Formula & Symmetry & System & Theory & Calculated widest gap near the Fermi level [eV] & Calculated gap between filled and empty levels [eV] & lab value \\
\hline
In2SeS & P-6m2 & Te substituting for Se, 1 in 8 & GGA-PBE & 0.499 & 0.499 & - \\
In3Al2P3As2 & Cm & neutral In vacancy (site 1 of 3), 30-atom cell & PBEsol+D3(BJ) & 0.516 & 0.000 & - \\
HfSSe & P-3m1, No. 164 & - & HSEsol & 1.173 & 1.173 & - \\
wurtzite CdTe & P63mc, No. 186 & - & HSE06 & 1.654 & 1.654 & CdTe (P63mc): band gap 1.47 eV (film, UV-Vis absorption) \\